Relaxed structures from a DFT study of Re on Bi's site in Bi2Se3 (R-3m)

They can include metastable forms and reference structures, such as a clean host or a free molecule. Learned potentials proposed many of the starting structures, and made any amorphous part.

A periodic cell (Bi19ReSe30, charge +4), relaxed in r2SCAN+rVV10 with forces of up to 0.16 eV/Å left:
50
Lattice="-10.3616 3.5894 0 -4.1447 -4.7858 -9.76 -6.217 -5.9823 9.76" pbc="T T T"
Se -4.184 -4.8 -9.712
Bi -12.398 -2.361 -7.766
Bi -8.28 -2.445 -7.804
Se -10.348 -3.667 -6.258
Se -14.521 -3.551 -6.271
Se -6.217 -3.647 -6.257
Se -12.387 0.049 -6.234
Se -16.613 -4.777 -3.532
Se -12.447 -4.767 -3.462
Se -8.249 -4.804 -3.469
Se -14.487 -1.223 -3.48
Se -6.195 -1.196 -3.487
Se -10.346 -1.249 -3.439
Bi -14.51 -5.995 -1.969
Bi -18.643 -5.941 -1.964
Bi -10.346 1.245 -1.974
Bi -10.347 -6.007 -1.921
Bi -6.216 -5.999 -1.929
Bi -12.474 -2.408 -1.908
Bi -8.313 -2.404 -1.945
Bi -4.158 -2.408 -1.929
Se -8.309 -7.203 0.016
Se -16.581 -7.13 0.043
Se -12.452 -7.126 0.03
Se -4.178 0.012 -0.015
Se -10.295 -3.616 0.051
Se -8.281 -0.019 0.084
Se -5.942 -3.768 0.244
Se -12.721 -0.147 0.235
Se -14.501 -3.285 0.257
Bi -16.557 -4.844 1.897
Bi -12.488 -4.836 1.92
Bi -8.346 -4.738 1.895
Re -14.529 -1.186 1.861
Bi -6.279 -1.193 1.89
Bi -1.995 -1.167 1.873
Bi -10.375 -1.129 1.917
Bi -10.347 -8.371 1.981
Se -5.892 -5.807 3.211
Se -4.139 -2.775 3.198
Se -12.746 -2.205 3.215
Se -14.502 -5.991 3.502
Se -10.366 -5.924 3.5
Se -8.355 -2.354 3.461
Se -14.567 -3.609 6.234
Se -6.231 -3.61 6.248
Se -8.289 -7.193 6.282
Se -10.386 -3.539 6.253
Bi -12.424 -4.796 7.8
Bi -8.299 -4.774 7.827

A periodic cell (Bi19ReSe30, charge +2, atomic moments summing to 1.9 μB), relaxed in r2SCAN+rVV10 with forces of up to 0.18 eV/Å left:
50
Lattice="-10.3616 3.5894 0 -4.1447 -4.7858 -9.76 -6.217 -5.9823 9.76" pbc="T T T"
Bi -12.4 -2.381 -7.781
Bi -8.284 -2.42 -7.794
Se -14.509 -3.567 -6.265
Se -10.339 -3.625 -6.245
Se -6.226 -3.619 -6.246
Se -12.403 0.033 -6.237
Se -16.601 -4.8 -3.498
Se -12.456 -4.793 -3.459
Se -8.276 -4.812 -3.468
Se -14.489 -1.217 -3.474
Se -10.323 -1.238 -3.455
Se -6.2 -1.19 -3.481
Bi -14.529 -6.007 -1.955
Bi -10.332 1.232 -1.957
Bi -18.664 -5.959 -1.924
Bi -10.364 -6.01 -1.906
Bi -6.229 -6.008 -1.927
Bi -12.46 -2.412 -1.92
Bi -8.309 -2.397 -1.947
Bi -4.146 -2.388 -1.934
Se -16.588 -7.159 0.028
Se -12.441 -7.157 0.025
Se -8.3 -7.199 0.01
Se -10.311 -3.598 0.035
Se -8.317 -0.015 0.036
Se -4.183 0.003 -0.003
Se -0.025 -0.008 0.018
Se -5.972 -3.743 0.185
Se -14.482 -3.339 0.197
Se -12.691 -0.122 0.166
Re -14.511 -1.209 1.735
Bi -16.563 -4.8 1.927
Bi -12.466 -4.795 1.937
Bi -8.323 -4.737 1.9
Bi -6.201 -1.226 1.931
Bi -2.071 -1.221 1.934
Bi -10.373 -1.131 1.905
Bi -10.36 -8.383 1.975
Se -5.911 -5.773 3.19
Se -12.737 -2.194 3.2
Se -4.151 -2.74 3.253
Se -14.493 -5.975 3.509
Se -10.323 -5.93 3.501
Se -8.363 -2.363 3.46
Se -14.561 -3.608 6.246
Se -8.289 -7.186 6.285
Se -6.245 -3.606 6.277
Se -10.4 -3.55 6.27
Bi -12.432 -4.782 7.837
Bi -8.285 -4.773 7.862

A periodic cell (Bi19ReSe30, atomic moments summing to 1.9 μB), relaxed in r2SCAN+rVV10 with forces of up to 0.19 eV/Å left:
50
Lattice="-10.3616 3.5894 0 -4.1447 -4.7858 -9.76 -6.217 -5.9823 9.76" pbc="T T T"
Se -4.144 -4.778 -9.749
Bi -12.417 -2.387 -7.796
Bi -8.293 -2.401 -7.807
Se -14.514 -3.575 -6.273
Se -10.349 -3.619 -6.258
Se -6.242 -3.602 -6.246
Se -12.406 0.041 -6.236
Se -16.586 -4.81 -3.486
Se -12.457 -4.798 -3.451
Se -8.296 -4.812 -3.464
Se -14.509 -1.218 -3.478
Se -10.297 -1.208 -3.45
Se -6.217 -1.207 -3.463
Bi -14.526 -6.009 -1.954
Bi -18.678 -5.978 -1.906
Bi -10.371 -5.997 -1.901
Bi -6.227 -6.002 -1.929
Bi -12.452 -2.401 -1.908
Bi -8.3 -2.388 -1.93
Bi -4.139 -2.386 -1.947
Bi -10.334 1.223 -1.934
Se -16.584 -7.184 0.013
Se -12.438 -7.175 0.026
Se -8.307 -7.199 0.001
Se -10.34 -3.592 0.009
Se -8.298 -0.009 0.022
Se -4.178 -0.006 -0.004
Se -5.999 -3.715 0.134
Se -14.494 -3.338 0.152
Se -12.65 -0.106 0.158
Re -14.512 -1.191 1.674
Bi -16.566 -4.76 1.949
Bi -12.467 -4.752 1.921
Bi -8.254 -4.779 1.943
Bi -10.413 -1.186 1.917
Bi -6.208 -1.246 1.935
Bi -2.085 -1.222 1.94
Bi -10.367 -8.367 1.98
Se -5.895 -5.789 3.229
Se -4.144 -2.745 3.221
Se -12.751 -2.208 3.236
Se -14.497 -5.966 3.493
Se -10.351 -5.94 3.503
Se -8.326 -2.394 3.482
Se -8.258 -7.172 6.272
Se -14.56 -3.615 6.271
Se -10.389 -3.553 6.279
Se -6.237 -3.607 6.281
Bi -12.445 -4.774 7.867
Bi -8.283 -4.777 7.861

A periodic cell (Bi19ReSe30, charge -2), relaxed in r2SCAN+rVV10 with forces of up to 0.11 eV/Å left:
50
Lattice="-10.3616 3.5894 0 -4.1447 -4.7858 -9.76 -6.217 -5.9823 9.76" pbc="T T T"
Se -14.5 -1.194 -9.754
Bi -12.421 -2.406 -7.825
Bi -8.292 -2.382 -7.829
Se -14.526 -3.586 -6.302
Se -10.349 -3.606 -6.268
Se -6.244 -3.612 -6.276
Se -12.403 0.029 -6.281
Se -16.569 -4.836 -3.455
Se -8.331 -4.801 -3.457
Se -14.533 -1.203 -3.464
Se -12.469 -4.795 -3.443
Se -10.301 -1.208 -3.44
Se -6.244 -1.226 -3.442
Bi -18.681 -5.98 -1.903
Bi -14.526 -6.008 -1.944
Bi -10.374 -5.978 -1.91
Bi -6.205 -5.969 -1.905
Bi -12.436 -2.394 -1.884
Bi -8.293 -2.384 -1.911
Bi -4.143 -2.398 -1.919
Bi -10.35 1.219 -1.925
Se -16.582 -7.189 0.007
Se -12.432 -7.217 0.014
Se -8.319 -7.195 -0.011
Se -10.382 -3.593 -0.032
Se -8.286 0.008 -0.042
Se -4.18 -0.003 -0.011
Se -6.014 -3.73 0.136
Se -14.486 -3.31 0.159
Se -12.651 -0.137 0.183
Re -14.511 -1.164 1.734
Bi -16.557 -4.736 1.938
Bi -10.398 -1.23 1.929
Bi -2.1 -1.227 1.925
Bi -10.363 -8.361 1.953
Bi -8.246 -4.796 1.982
Bi -12.422 -4.737 1.962
Bi -6.196 -1.25 1.961
Se -5.866 -5.779 3.191
Se -4.142 -2.727 3.206
Se -12.77 -2.169 3.183
Se -10.345 -5.958 3.527
Se -14.501 -5.943 3.479
Se -8.3 -2.422 3.502
Se -8.255 -7.193 6.283
Se -14.566 -3.615 6.275
Se -6.211 -3.612 6.279
Se -10.363 -3.55 6.289
Bi -12.486 -4.785 7.881
Bi -8.291 -4.756 7.854

A periodic cell (Bi19ReSe30, charge -2, atomic moments summing to 1.8 μB), relaxed in r2SCAN+rVV10 with forces of up to 0.19 eV/Å left:
50
Lattice="-10.3616 3.5894 0 -4.1447 -4.7858 -9.76 -6.217 -5.9823 9.76" pbc="T T T"
Se -4.168 -4.786 -9.735
Bi -12.419 -2.396 -7.809
Bi -8.281 -2.391 -7.822
Se -14.531 -3.595 -6.308
Se -10.342 -3.613 -6.278
Se -6.236 -3.622 -6.285
Se -12.383 0.04 -6.296
Se -8.284 -4.829 -3.45
Se -16.591 -4.826 -3.439
Se -12.451 -4.811 -3.436
Se -14.507 -1.208 -3.444
Se -10.281 -1.215 -3.428
Se -6.203 -1.184 -3.45
Bi -18.682 -5.982 -1.88
Bi -14.532 -5.992 -1.903
Bi -10.367 -5.998 -1.896
Bi -6.222 -5.994 -1.892
Bi -12.434 -2.407 -1.915
Bi -8.273 -2.398 -1.929
Bi -4.136 -2.382 -1.917
Bi -10.355 1.219 -1.896
Se -16.585 -7.174 0.027
Se -12.427 -7.194 0.02
Se -8.3 -7.195 0.006
Se -10.331 -3.598 -0.015
Se -8.324 -0.014 -0.005
Se -4.183 0.006 0.003
Se -6.018 -3.706 0.122
Se -14.449 -3.333 0.134
Se -12.657 -0.124 0.122
Re -14.515 -1.175 1.671
Bi -12.423 -4.754 1.918
Bi -8.248 -4.768 1.921
Bi -16.521 -4.742 1.929
Bi -10.43 -1.215 1.912
Bi -6.221 -1.237 1.932
Bi -2.105 -1.246 1.926
Bi -10.358 -8.369 1.957
Se -5.902 -5.766 3.211
Se -4.185 -2.741 3.207
Se -12.778 -2.193 3.196
Se -14.48 -5.947 3.471
Se -10.321 -5.93 3.486
Se -8.349 -2.395 3.463
Se -8.278 -7.191 6.298
Se -14.584 -3.621 6.3
Se -6.225 -3.612 6.301
Se -10.401 -3.535 6.327
Bi -12.473 -4.78 7.901
Bi -8.301 -4.765 7.867

A periodic cell (Bi19ReSe30, charge -1, atomic moments summing to 1.1 μB), relaxed in r2SCAN+rVV10 with forces of up to 0.15 eV/Å left:
50
Lattice="-10.3616 3.5894 0 -4.1447 -4.7858 -9.76 -6.217 -5.9823 9.76" pbc="T T T"
Se -4.154 -4.785 -9.745
Bi -12.418 -2.398 -7.799
Bi -8.287 -2.392 -7.811
Se -14.525 -3.585 -6.29
Se -10.343 -3.601 -6.256
Se -6.236 -3.614 -6.265
Se -12.393 0.041 -6.272
Se -16.581 -4.815 -3.462
Se -8.293 -4.815 -3.455
Se -14.514 -1.21 -3.464
Se -6.215 -1.201 -3.461
Se -12.455 -4.802 -3.449
Se -10.299 -1.219 -3.442
Bi -18.676 -5.976 -1.901
Bi -14.527 -6.007 -1.938
Bi -10.37 -6.001 -1.9
Bi -6.219 -5.989 -1.902
Bi -12.45 -2.406 -1.909
Bi -8.29 -2.391 -1.927
Bi -4.14 -2.387 -1.928
Bi -10.339 1.219 -1.918
Se -16.584 -7.18 0.018
Se -12.431 -7.2 0.013
Se -8.303 -7.197 0.003
Se -10.343 -3.592 -0.005
Se -8.318 -0.005 0
Se -4.177 0.003 -0.003
Se -6.012 -3.701 0.143
Se -12.653 -0.117 0.143
Se -14.462 -3.337 0.15
Re -14.509 -1.183 1.679
Bi -12.435 -4.754 1.925
Bi -8.25 -4.769 1.936
Bi -16.537 -4.748 1.94
Bi -10.427 -1.21 1.919
Bi -6.216 -1.234 1.942
Bi -2.097 -1.235 1.935
Bi -10.364 -8.362 1.965
Se -5.901 -5.772 3.218
Se -4.167 -2.737 3.203
Se -12.771 -2.2 3.215
Se -14.49 -5.954 3.486
Se -10.331 -5.939 3.504
Se -8.335 -2.396 3.478
Se -8.273 -7.195 6.284
Se -14.569 -3.616 6.28
Se -10.396 -3.553 6.296
Se -6.222 -3.605 6.284
Bi -12.465 -4.787 7.881
Bi -8.289 -4.77 7.86

A periodic cell (Bi19ReSe30, charge +1, atomic moments summing to 2.7 μB), relaxed in r2SCAN+rVV10 with forces of up to 0.15 eV/Å left:
50
Lattice="-10.3616 3.5894 0 -4.1447 -4.7858 -9.76 -6.217 -5.9823 9.76" pbc="T T T"
Se -4.166 -4.788 -9.742
Bi -12.411 -2.387 -7.786
Bi -8.287 -2.414 -7.804
Se -14.514 -3.576 -6.267
Se -10.344 -3.621 -6.251
Se -6.235 -3.617 -6.252
Se -12.407 0.04 -6.241
Se -16.597 -4.804 -3.495
Se -12.46 -4.795 -3.465
Se -8.29 -4.803 -3.469
Se -14.505 -1.214 -3.487
Se -10.324 -1.224 -3.455
Se -6.225 -1.194 -3.471
Bi -14.527 -6.009 -1.953
Bi -4.141 -2.383 -1.951
Bi -18.663 -5.962 -1.915
Bi -10.369 -5.995 -1.9
Bi -6.227 -5.996 -1.938
Bi -12.45 -2.41 -1.922
Bi -8.313 -2.389 -1.936
Bi -10.339 1.233 -1.934
Se -16.587 -7.164 0.022
Se -12.442 -7.166 0.021
Se -8.305 -7.2 0.007
Se -10.339 -3.59 0.017
Se -8.298 -0.005 0.028
Se -4.165 0 -0.004
Se -5.996 -3.715 0.147
Se -12.653 -0.115 0.148
Se -14.495 -3.34 0.161
Re -14.507 -1.194 1.682
Bi -16.554 -4.77 1.943
Bi -12.452 -4.772 1.939
Bi -8.271 -4.771 1.935
Bi -10.398 -1.187 1.933
Bi -6.217 -1.235 1.926
Bi -2.07 -1.228 1.928
Bi -10.365 -8.366 1.98
Se -5.903 -5.8 3.237
Se -4.147 -2.746 3.229
Se -12.744 -2.213 3.238
Se -14.496 -5.973 3.496
Se -10.346 -5.942 3.516
Se -8.32 -2.39 3.486
Se -8.262 -7.174 6.27
Se -14.559 -3.619 6.279
Se -6.228 -3.594 6.282
Se -10.401 -3.546 6.274
Bi -12.449 -4.79 7.865
Bi -8.288 -4.77 7.851

A periodic cell (Bi19ReSe30, charge +3, atomic moments summing to 1 μB), relaxed in r2SCAN+rVV10:
50
Lattice="-10.3616 3.5894 0 -4.1447 -4.7858 -9.76 -6.217 -5.9823 9.76" pbc="T T T"
Bi -12.391 -2.365 -7.781
Bi -8.283 -2.436 -7.803
Se -6.218 -3.629 -6.255
Se -14.501 -3.55 -6.268
Se -10.347 -3.633 -6.243
Se -12.399 0.046 -6.243
Se -16.605 -4.783 -3.511
Se -12.453 -4.777 -3.459
Se -8.269 -4.805 -3.478
Se -14.491 -1.216 -3.47
Se -10.328 -1.244 -3.453
Se -6.194 -1.203 -3.476
Bi -14.513 -6.003 -1.956
Bi -18.65 -5.948 -1.953
Bi -8.313 -2.406 -1.95
Bi -10.34 1.233 -1.964
Bi -10.355 -6.008 -1.921
Bi -6.231 -5.998 -1.92
Bi -12.465 -2.404 -1.915
Bi -4.149 -2.402 -1.916
Se -8.307 -7.204 0.008
Se -16.582 -7.144 0.032
Se -12.448 -7.142 0.016
Se -4.175 0.017 -0.009
Se -0.038 -0.016 0.031
Se -10.3 -3.616 0.051
Se -8.305 -0.02 0.062
Se -5.955 -3.748 0.231
Se -14.5 -3.303 0.22
Se -12.705 -0.138 0.218
Re -14.522 -1.196 1.83
Bi -16.56 -4.829 1.898
Bi -12.482 -4.819 1.921
Bi -8.337 -4.738 1.896
Bi -6.254 -1.203 1.921
Bi -2.016 -1.193 1.905
Bi -10.374 -1.128 1.912
Bi -10.354 -8.372 1.972
Se -5.893 -5.801 3.205
Se -4.144 -2.747 3.203
Se -12.738 -2.203 3.211
Se -14.507 -5.981 3.503
Se -10.354 -5.929 3.497
Se -8.359 -2.361 3.468
Se -14.564 -3.612 6.239
Se -8.29 -7.204 6.283
Se -6.233 -3.609 6.252
Se -10.395 -3.545 6.262
Bi -12.426 -4.795 7.816
Bi -8.293 -4.785 7.837

A periodic cell (Bi37ReSe57, charge +2, atomic moments summing to 1.9 μB), relaxed in r2SCAN+rVV10:
95
Lattice="-4.1447 9.5717 -9.76 -14.5063 3.5894 0 -4.1447 11.9646 9.76" pbc="T T T"
Bi -8.3 11.939 -7.839
Bi -16.586 11.959 -7.843
Bi -12.449 11.955 -7.838
Se -4.141 7.175 -6.302
Se -14.511 10.757 -6.304
Se -10.368 10.755 -6.295
Se -6.213 10.758 -6.301
Se -8.283 14.349 -6.315
Se -16.572 14.358 -6.305
Se -12.417 14.364 -6.306
Se -10.366 5.984 -3.479
Se -6.216 5.99 -3.473
Se -16.583 9.569 -3.479
Se -12.422 9.569 -3.467
Se -8.282 9.572 -3.467
Se -4.148 9.573 -3.483
Se -14.491 13.155 -3.471
Se -6.199 13.153 -3.473
Se -16.586 16.747 -3.483
Se -12.446 16.739 -3.503
Se -8.314 16.763 -3.504
Se -10.322 13.139 -3.447
Bi -16.577 11.95 -1.957
Bi -8.3 11.98 -1.954
Bi -14.485 15.578 -1.96
Bi -12.431 4.795 -1.934
Bi -8.299 4.795 -1.923
Bi -4.146 4.778 -1.948
Bi -14.493 8.372 -1.931
Bi -10.352 8.358 -1.918
Bi -6.218 8.367 -1.945
Bi -12.447 11.939 -1.914
Bi -18.649 15.564 -1.949
Bi -10.335 15.578 -1.915
Bi -6.211 15.58 -1.933
Bi -16.584 19.17 -1.926
Bi -12.43 19.172 -1.926
Bi -8.285 19.166 -1.942
Se -0.012 0.012 -0.012
Se -10.36 3.603 -0.003
Se -6.214 3.624 0.013
Se -2.077 3.615 0.005
Se -12.433 7.19 -0.003
Se -8.285 7.188 -0.004
Se -14.497 10.77 -0.019
Se -10.319 10.759 0.022
Se -12.447 14.348 0.006
Se -8.296 14.342 0
Se -14.527 17.947 -0.012
Se -10.371 17.936 -0.012
Se -18.67 17.953 -0.03
Se -20.739 21.535 -0.017
Se -16.584 21.545 -0.017
Se -12.448 21.523 -0.009
Se -4.139 7.448 0.166
Se -5.96 10.625 0.176
Se -16.835 14.222 0.152
Re -4.171 9.554 1.701
Bi -14.516 5.982 1.922
Bi -10.369 5.979 1.908
Bi -6.209 5.962 1.895
Bi -16.617 9.563 1.877
Bi -12.475 9.577 1.912
Bi -8.308 9.596 1.898
Bi -6.22 13.141 1.902
Bi -14.506 13.218 1.864
Bi -10.377 13.181 1.934
Bi -16.582 16.745 1.89
Bi -8.292 16.746 1.92
Bi -12.43 16.774 1.93
Bi -18.665 20.326 1.909
Bi -14.523 20.333 1.923
Bi -10.365 20.334 1.918
Se -16.884 12.171 3.137
Se -5.915 8.562 3.201
Se -18.652 15.212 3.176
Se -10.344 8.409 3.448
Se -12.511 11.998 3.44
Se -14.515 15.562 3.446
Se -14.537 8.402 3.45
Se -8.301 11.972 3.454
Se -6.207 15.526 3.453
Se -10.367 15.571 3.473
Se -16.603 19.112 3.454
Se -12.438 19.152 3.468
Se -14.524 10.785 6.284
Se -10.368 10.8 6.292
Se -6.232 10.797 6.279
Se -16.598 14.369 6.274
Se -12.444 14.368 6.291
Se -8.303 14.42 6.309
Se -18.662 17.939 6.284
Bi -14.515 13.183 7.825
Bi -10.384 13.17 7.85
Bi -6.201 13.172 7.844

A periodic cell (Bi37ReSe57, atomic moments summing to 1.8 μB), relaxed in r2SCAN+rVV10:
95
Lattice="-4.1447 9.5717 -9.76 -14.5063 3.5894 0 -4.1447 11.9646 9.76" pbc="T T T"
Bi -16.586 11.96 -7.836
Bi -12.438 11.971 -7.831
Bi -8.293 11.957 -7.836
Se -4.143 7.168 -6.296
Se -14.504 10.766 -6.301
Se -10.362 10.76 -6.297
Se -6.22 10.757 -6.295
Se -16.575 14.356 -6.295
Se -12.414 14.374 -6.289
Se -8.287 14.355 -6.296
Se -10.355 5.985 -3.459
Se -16.58 9.569 -3.455
Se -4.141 9.571 -3.457
Se -6.221 13.155 -3.452
Se -16.575 16.742 -3.453
Se -12.461 16.723 -3.473
Se -8.301 16.746 -3.465
Se -6.199 5.99 -3.44
Se -12.425 9.567 -3.444
Se -8.267 9.572 -3.438
Se -10.306 13.119 -3.415
Se -14.493 13.152 -3.439
Bi -12.428 4.778 -1.924
Bi -8.284 4.796 -1.902
Bi -4.135 4.807 -1.903
Bi -14.492 8.364 -1.912
Bi -10.343 8.368 -1.898
Bi -6.195 8.381 -1.891
Bi -12.426 11.941 -1.873
Bi -16.569 11.955 -1.92
Bi -8.277 11.954 -1.91
Bi -10.34 15.548 -1.885
Bi -18.648 15.565 -1.921
Bi -14.491 15.557 -1.918
Bi -6.214 15.568 -1.907
Bi -16.584 19.154 -1.917
Bi -12.433 19.152 -1.912
Bi -8.297 19.151 -1.934
Se -0.006 0.007 0.002
Se -10.359 3.593 0.004
Se -6.211 3.604 0.011
Se -2.07 3.578 -0.001
Se -12.43 7.172 0.002
Se -8.281 7.181 0.005
Se -14.495 10.746 -0.004
Se -10.339 10.759 0.02
Se -12.437 14.347 0.012
Se -8.305 14.35 0.006
Se -14.523 17.947 -0.001
Se -10.36 17.931 0.01
Se -18.655 17.955 -0.011
Se -20.736 21.535 -0.001
Se -16.581 21.541 0.003
Se -12.443 21.519 0.006
Se -16.785 14.236 0.139
Se -4.126 7.422 0.181
Se -5.995 10.651 0.172
Re -4.136 9.576 1.658
Bi -14.518 5.988 1.935
Bi -10.354 5.982 1.933
Bi -6.192 6.005 1.918
Bi -16.601 9.586 1.922
Bi -12.439 9.561 1.944
Bi -8.243 9.573 1.925
Bi -10.382 13.147 1.944
Bi -6.198 13.127 1.92
Bi -14.556 13.151 1.923
Bi -16.625 16.713 1.915
Bi -12.456 16.735 1.924
Bi -8.29 16.727 1.933
Bi -18.668 20.32 1.925
Bi -14.53 20.317 1.932
Bi -10.369 20.323 1.92
Se -5.89 8.546 3.216
Se -16.886 12.124 3.184
Se -18.654 15.192 3.195
Se -14.506 8.394 3.482
Se -10.332 8.372 3.468
Se -12.471 11.951 3.478
Se -8.278 11.962 3.467
Se -14.535 15.542 3.458
Se -6.194 15.531 3.482
Se -10.373 15.551 3.473
Se -16.61 19.117 3.471
Se -12.438 19.132 3.466
Se -14.528 10.783 6.296
Se -10.363 10.787 6.315
Se -6.232 10.779 6.293
Se -16.594 14.354 6.281
Se -12.437 14.367 6.307
Se -8.295 14.435 6.338
Se -18.651 17.925 6.295
Bi -14.517 13.174 7.837
Bi -10.373 13.178 7.869
Bi -6.203 13.176 7.867

A periodic cell (Bi37ReSe57, charge +4), relaxed in r2SCAN+rVV10:
95
Lattice="-4.1447 9.5717 -9.76 -14.5063 3.5894 0 -4.1447 11.9646 9.76" pbc="T T T"
Bi -12.464 11.947 -7.821
Bi -8.3 11.921 -7.808
Bi -16.587 11.962 -7.831
Se -4.148 7.184 -6.27
Se -10.38 10.749 -6.261
Se -6.216 10.75 -6.264
Se -14.523 10.754 -6.275
Se -8.294 14.343 -6.294
Se -16.579 14.356 -6.272
Se -12.402 14.376 -6.287
Se -10.375 5.986 -3.509
Se -6.224 6.018 -3.489
Se -16.582 9.592 -3.496
Se -12.425 9.56 -3.499
Se -8.27 9.56 -3.486
Se -4.143 9.563 -3.511
Se -14.509 13.14 -3.496
Se -10.32 13.13 -3.477
Se -6.208 13.141 -3.495
Se -16.595 16.739 -3.508
Se -12.465 16.729 -3.49
Se -8.327 16.771 -3.541
Bi -4.158 4.778 -1.976
Bi -6.225 8.373 -1.952
Bi -16.597 11.961 -1.962
Bi -8.307 11.968 -1.974
Bi -18.658 15.551 -1.967
Bi -14.504 15.567 -1.983
Bi -10.347 15.593 -1.956
Bi -6.209 15.58 -1.957
Bi -16.617 19.174 -1.952
Bi -12.43 19.199 -1.951
Bi -8.277 19.161 -1.959
Bi -8.326 4.8 -1.934
Bi -10.366 8.346 -1.932
Bi -14.493 8.376 -1.946
Bi -12.457 11.931 -1.937
Se -10.367 3.602 -0.009
Se -6.215 3.647 0.034
Se -2.092 3.634 0.023
Se -12.437 7.177 -0.006
Se -8.286 7.196 0.012
Se -14.493 10.761 -0.01
Se -10.33 10.759 0.044
Se -12.481 14.34 0.017
Se -8.282 14.321 0.035
Se -14.56 17.922 -0.008
Se -10.384 17.931 -0.024
Se -18.683 17.957 -0.044
Se -20.751 21.538 -0.033
Se -12.463 21.529 -0.014
Se -16.604 21.556 -0.032
Se -4.152 7.499 0.221
Se -5.947 10.615 0.227
Se -16.856 14.206 0.203
Re -4.173 9.579 1.811
Bi -16.531 16.771 1.85
Bi -6.218 5.916 1.87
Bi -14.513 5.96 1.936
Bi -10.376 5.982 1.915
Bi -16.618 9.516 1.879
Bi -12.477 9.579 1.929
Bi -8.354 9.613 1.881
Bi -14.497 13.222 1.87
Bi -6.292 13.18 1.875
Bi -12.415 16.788 1.944
Bi -8.306 16.777 1.933
Bi -18.669 20.334 1.899
Bi -14.51 20.349 1.936
Bi -10.363 20.343 1.935
Bi -10.405 13.195 1.967
Se -5.905 8.566 3.17
Se -16.906 12.157 3.168
Se -18.653 15.198 3.161
Se -16.609 19.095 3.448
Se -14.563 8.399 3.472
Se -10.335 8.405 3.475
Se -12.518 11.996 3.479
Se -8.31 11.986 3.473
Se -6.225 15.516 3.458
Se -14.531 15.574 3.451
Se -10.377 15.591 3.507
Se -12.448 19.161 3.492
Se -14.538 10.787 6.236
Se -6.234 10.786 6.223
Se -16.623 14.36 6.206
Se -18.67 17.943 6.245
Se -10.377 10.805 6.255
Se -12.45 14.387 6.258
Se -8.306 14.424 6.276
Bi -14.529 13.188 7.794
Bi -10.401 13.164 7.816
Bi -6.2 13.163 7.802
Bi -16.592 16.754 7.798
Se -4.169 11.981 9.74

A periodic cell (Bi37ReSe57, charge +2, atomic moments summing to 1.9 μB), relaxed in r2SCAN+rVV10:
95
Lattice="-4.1447 9.5717 -9.76 -14.5063 3.5894 0 -4.1447 11.9646 9.76" pbc="T T T"
Bi -16.575 11.966 -7.831
Bi -12.44 11.969 -7.827
Bi -8.295 11.95 -7.823
Se -4.142 7.18 -6.28
Se -14.51 10.761 -6.282
Se -10.369 10.758 -6.275
Se -6.214 10.764 -6.276
Se -16.568 14.366 -6.284
Se -12.406 14.382 -6.282
Se -8.284 14.358 -6.287
Se -10.366 5.982 -3.492
Se -6.217 5.991 -3.488
Se -16.585 9.575 -3.489
Se -12.432 9.564 -3.494
Se -8.28 9.57 -3.489
Se -4.138 9.569 -3.504
Se -10.31 13.141 -3.472
Se -14.49 13.152 -3.491
Se -6.21 13.154 -3.486
Se -12.452 16.741 -3.489
Se -16.576 16.754 -3.501
Se -8.317 16.77 -3.514
Bi -4.152 4.771 -1.96
Bi -6.225 8.37 -1.959
Bi -16.579 11.961 -1.96
Bi -8.303 11.971 -1.96
Bi -18.647 15.56 -1.959
Bi -14.48 15.576 -1.979
Bi -12.438 4.784 -1.945
Bi -8.306 4.79 -1.924
Bi -14.496 8.368 -1.94
Bi -10.365 8.364 -1.928
Bi -12.442 11.938 -1.924
Bi -10.336 15.574 -1.918
Bi -6.215 15.577 -1.944
Bi -16.594 19.166 -1.941
Bi -12.439 19.179 -1.923
Bi -8.289 19.157 -1.946
Se -0.013 0.016 -0.007
Se -10.359 3.6 -0.002
Se -6.214 3.623 0.015
Se -2.079 3.614 0.007
Se -12.433 7.181 -0.007
Se -8.281 7.192 -0.008
Se -14.489 10.761 -0.024
Se -10.335 10.762 0.013
Se -12.459 14.347 0
Se -8.296 14.345 0.004
Se -14.538 17.939 -0.018
Se -10.371 17.938 -0.01
Se -18.67 17.955 -0.036
Se -20.739 21.538 -0.016
Se -12.451 21.531 -0.003
Se -16.589 21.551 -0.017
Se -4.142 7.462 0.174
Se -5.969 10.628 0.173
Se -16.818 14.223 0.155
Re -4.143 9.575 1.722
Bi -14.507 5.985 1.93
Bi -10.356 5.993 1.919
Bi -6.198 5.973 1.895
Bi -16.613 9.563 1.894
Bi -12.45 9.583 1.924
Bi -8.302 9.607 1.898
Bi -6.235 13.139 1.897
Bi -14.521 13.202 1.886
Bi -10.383 13.176 1.942
Bi -16.574 16.729 1.886
Bi -12.43 16.769 1.932
Bi -8.288 16.756 1.927
Bi -18.662 20.329 1.916
Bi -14.52 20.337 1.93
Bi -10.361 20.344 1.932
Se -5.919 8.56 3.172
Se -16.881 12.143 3.182
Se -18.661 15.221 3.191
Se -14.534 8.408 3.471
Se -10.334 8.401 3.475
Se -12.496 11.987 3.471
Se -8.299 11.978 3.477
Se -6.209 15.519 3.468
Se -14.521 15.559 3.465
Se -10.371 15.57 3.484
Se -16.605 19.101 3.465
Se -12.443 19.151 3.481
Se -16.604 14.357 6.242
Se -14.532 10.786 6.253
Se -10.366 10.8 6.274
Se -6.231 10.781 6.257
Se -12.445 14.366 6.271
Se -8.297 14.412 6.29
Se -18.66 17.925 6.261
Bi -14.525 13.174 7.811
Bi -10.393 13.17 7.842
Bi -6.202 13.158 7.833
